Task: estimate the HSE06 result for GeNa2S4Sr (R3c).
Answer: computed band gap 3.82 eV
In experiments on GeNa2S4Sr (R3c), the band gap is 3.8 eV (powder, optical absorption edge).

Task: estimate the optB86b-vdW result for AlB2-type ScB2 (P6/mmm).
Answer: formation energy -0.91 eV per atom
Experimentally, it has a formation enthalpy of -307 kJ/mol (298 K, solute-solvent drop calorimetry).

Q: What does BEEF-vdW give for cubic ILi?
A: The lattice constant a is 6.046 Å.
When ILi (Fm-3m) is measured, a = 6 Å (rock salt, X-ray diffraction).

Task: estimate the r²SCAN+rVV10 result for rock-salt KBr (Fm-3m).
Answer: highest phonon at Γ with LO-TO splitting 167 cm⁻¹ and LO phonon at Γ 167 cm⁻¹
As measured, it has a zone-centre LO phonon of 165 cm⁻¹ (infrared reflectivity oscillator fit).